First-principles data

Ga3InN2As2 in No. 6 by DFT (PBEsol) → cell volume per atom 17 Å^3/atom
AlB2-type plutonium diboride, +2% uniaxial strain along [0001] by DFT (PBEsol) (remark: not the ground state) → cell volume per atom 11 Å^3/atom; vs expt.: unstrained PuB2 (P6/mmm): volume 11.38 Å³/atom (diffraction)
Fe3Ir2Pt4Ni3 in P2/m by DFT (PBEsol) → cell volume per atom 13 Å^3/atom
BaSrMnZn2As2O2 in I4mm, +1% biaxial strain in the (001) plane by DFT (r2SCAN) → cell volume per atom 19 Å^3/atom
C8H12Cl4N4O2V2 in No. 2, at 0.5 GPa by rVV10 → cell volume per atom 12 Å^3/atom; vs expt.: C8H12Cl4N4O2V2 (P-1) at ambient pressure: volume 13.76 Å³/atom (120 K, diffraction)
C30H15IN9 in No. 1 by rVV10 → cell volume per atom 12 Å^3/atom; vs expt.: volume 12.48 Å³/atom (293 K, diffraction)
Cd2HgTe3 in No. 139 by SevenNet-l3i5 (machine-learned potential) → cell volume per atom 29 Å^3/atom
AsOF in No. 4, +1% biaxial strain in the (010) plane by PET-OMAD-S+D3(BJ) (machine-learned potential) → cell volume per atom 16 Å^3/atom